* tetragonal MgP [I4/mmm, No. 139]: DFT (PBEsol) calculated band gap 0.00 eV
* trigonal As2Mg2Sr [P-3m1, No. 164], uniaxial [0001] strain of +1.5%: TASK calculated band gap 2.50 eV
* rhombohedral CdSe4Zn3 [R3m, No. 160], biaxially strained by -2.4% in the (11-20) plane: GW (G₀W₀@r2SCAN) calculated band gap 2.03 eV [experiment: CdSe4Zn3 (alloy, F-43m): band gap = 2.46 eV (film, 15 K, photoluminescence)]
* monoclinic Bi2F8Mg [C2/m, No. 12]: HSE06 hybrid DFT calculated band gap 6.38 eV
* AuSnSb [P3m1], at 6 GPa: HSE12s calculated band gap 0.00 eV
* cubic CdPd [Pm-3m, No. 221]: HSE06 hybrid DFT calculated band gap 0.00 eV
* Ga2Al2P3As [Fmm2]: HSE06 hybrid DFT calculated band gap 2.08 eV
* rhombohedral Al7As5Sb2 [R3m, No. 160], at 6 gigapascals: vdW-DF3-opt2 calculated band gap 0.32 eV
* rhombohedral La2O6SnSr [R-3, No. 148]: HSE06 hybrid DFT calculated band gap 5.38 eV
* NbGe2 [I4/mmm], on the lattice of WGe2: r2SCAN meta-GGA calculated band gap 0.00 eV [experiment: unstrained NbGe2 (P6222): band gap = 0 eV (a metal, no gap)]
* hexagonal MgSSeZn [P63mc, No. 186]: HSE06 hybrid DFT calculated band gap 3.11 eV
* tetragonal CaO4W [I41/a, No. 88]: DFT (PBEsol) calculated band gap 4.09 eV
* titanite-type CaGe2O5 [C2/c, No. 15]: DD-RSH-CAM calculated band gap 6.52 eV
* trigonal Cd3HgSTe3 [P3m1, No. 156], uniaxial [11-20] strain of -0.5%: HSE06 hybrid DFT calculated band gap 0.35 eV
* orthorhombic CdMg2O8Pt2Zn [Imm2, No. 44]: PBE0 calculated band gap 3.49 eV
* monoclinic CdSSe2Zn2 [Cm, No. 8], uniaxial [100] strain of +1%: HSE06 hybrid DFT calculated band gap 2.09 eV
* orthorhombic AgLaOS [Cmme, No. 67]: DFT-LDA calculated band gap 1.49 eV
* orthorhombic Hf2Sc9Zr [Immm, No. 71], uniaxial [010] strain of -2.25%: HSE06 hybrid DFT calculated band gap 0.00 eV
* rhombohedral GdO2Sc [R-3m, No. 166], at 12 gigapascals: HSE06 hybrid DFT calculated band gap 0.00 eV
* tetragonal AgRbSe [P4/nmm, No. 129], using the RbNaSe cell parameters: HSE06 hybrid DFT calculated band gap 1.36 eV
* tetragonal Co2NiPt [I4/mmm, No. 139], biaxially strained by -2% in the (100) plane: HISS calculated band gap 0.00 eV
* orthorhombic GaIn3P2Sb2 [Pmm2, No. 25]: HSE06 hybrid DFT calculated band gap 0.44 eV
* hexagonal IrMg4RhSn2 [P-6m2, No. 187]: HISS calculated band gap 0.00 eV
* monoclinic LuN6Y5 [C2/m, No. 12]: rev-vdW-DF2 (remark: doubtful: the gap is so narrow that the bands may be crossed or inverted) calculated band gap 0.09 eV
* rhombohedral AlNb3SnV3 [R3, No. 146]: r2SCAN+rVV10 calculated band gap 0.00 eV
* trigonal BiHMgRa [P3m1, No. 156]: HSE06 hybrid DFT calculated band gap 1.97 eV
* AgZnVS4 [I-4]: PBEsol+DMFT calculated band gap 0.42 eV
* triclinic Ga3In3S2SeTe3 [P1, No. 1]: HSE06+D3(BJ) calculated band gap 1.03 eV
* orthorhombic GaNbO4 [P21212, No. 18], using the AlNbO4 cell parameters: evGW0@r2SCAN calculated band gap 3.85 eV
* rhombohedral GePbSi3 [R3m, No. 160]: MS2 calculated band gap 0.00 eV
* tetragonal Ag2MgS4Sn [P-42m, No. 111], biaxially strained by -1% in the (001) plane: DFT (PBEsol) calculated band gap 0.44 eV
* La2CuSi [Amm2]: HISS+SOC calculated band gap 0.00 eV